First-principles data

Crystal & Symmetry & Case & experiment & Method & Remark & Result \\
\hline
CoFe₂MnGe₂ & #156 & - & - & MACE-MPA-0 (machine-learned potential) & - & formation energy -0.16 eV atom⁻¹ \\
SnPb2CGe2 & I-4m2 & - & - & PET-OMAD-S (machine-learned potential) & - & formation energy 0.70 eV atom⁻¹ \\
Co₂TaTi & #123 & - & - & DFT (PBEsol) & doubtful: it includes the strain energy of another functional's geometry & formation energy -0.27 eV atom⁻¹ \\
NiFe & R-3m & - & - & DFT (PBEsol) & doubtful: it includes the strain energy of another functional's geometry & formation energy 0.02 eV atom⁻¹ \\
NiCoSi₄ & #166 & under uniaxial strain of +1% in the [112̄0] direction & - & DFT (PBEsol) & - & calculated band-gap energy 0.00 eV \\
cubic perovskite MgAgF₃ & #221 & cell parameters taken from NaMgF₃ & - & PBE+D3(BJ) & - & VRH shear modulus G 42.93 GPa; isotropic Young's modulus in the Voigt–Reuss–Hill (VRH) scheme 111.9 GPa; second-order elastic constant C11 170.5 GPa; second-order elastic constant C12 57.03 GPa; second-order elastic constant C44 35.58 GPa \\
LiSnBi & F-43m & - & - & optB88-vdW & - & lowest zone-center optical phonon frequency (negative if imaginary) 95.08 1/cm \\
Cu4Br3Cl & Pm-3m & - & - & HSE06 hybrid DFT & doubtful: the step to a band edge, which was taken from another method's bands, may not hold here & calculated band-gap energy 1.82 eV \\
DyLaRu6C4 & P6/mmm & +2.4% biaxial strain in the (11-20) plane & - & DFT (PBE) & - & magnetization M 0.40 μB per atom \\
ScInN2 & R-3m & - & - & DFT-LDA & - & formation energy -1.18 eV atom⁻¹ \\
Ni₆HfGe₄Si₂ & #191 & - & - & DFT (PBE) & - & a 5.048 Å; unit-cell parameter c 7.722 Å \\
LiCrO2 & C2/m & - & - & DFT (PBE) & doubtful & conduction-band effective mass 1.80 m_e \\
Ga-I & - & - & volume = 19.59 Å³/atom (diffraction) & DFT (PBEsol) & - & cell volume per atom 19.4 Å³/atom \\
CuGe₂Sn₃O₆ & #99 & - & - & rSCAN & - & magnetization M 0.01 μB per atom \\
WSrBa₂O₆ & #148 & - & - & DFT (PBEsol) & doubtful & calculated band-gap energy 2.97 eV \\
SnNaN & #186 & under uniaxial strain of -2% in the [0001] direction & unstrained SnNaN (P63mc): a = 3.331, c = 10.892 Å (220 K, diffraction) & DFT (PBEsol) & - & a 3.327 Å; unit-cell parameter c 10.67 Å; mass per unit volume 5.058 g/cc; average nearest-neighbor distance 2.291 Å; minimum distance from N to its nearest neighbors 2.199 Å; maximum distance from N to its first-shell neighbors 2.199 Å \\
Fe₂BiScO₆ & #146 & - & - & RPBE & - & formation energy -1.64 eV atom⁻¹ \\
B20 NiSi & #198 & - & NiSi (Pnma): volume = 12.15 Å³/atom (diffraction) & PET-MAD-S 1.6 (machine-learned potential) & - & cell volume per atom 11.2 Å³/atom \\
Ti₂SrBaO₆ & #44 & - & - & DFT (PBEsol) & - & conduction-band effective mass 0.73 m_e \\
ordered Ge₀.₂₅Si₀.₇₅O₂ & #149 & - & - & DFT (PBEsol) & - & formation energy -2.57 eV atom⁻¹ \\
GeSi5N8 & I-4 & +0.8% biaxial strain in the (001) plane & - & DFT-LDA & doubtful & hole effective mass (harmonic mean over directions) 1.311 m_e \\
La₄N₃F₃ & #10 & -4.5% equibiaxial strain in (001) & - & HSEsol & - & calculated band-gap energy 1.56 eV \\
MoZrS₄ & #187 & under uniaxial strain of +0.75% in the [112̄0] direction & - & GFN1-xTB (tight binding) & - & cell volume per atom 19.5 Å³/atom \\
hexagonal NiMg₂ & - & under uniaxial strain of -2% in the [0001] direction & - & EAM (force field) & doubtful: it relaxed to a cell whose proportions differ from the given one's by over 8% & E(ε) − E(0) 1.309 meV per atom; uniaxial tensile stress (negative in compression) -1.093 GPa \\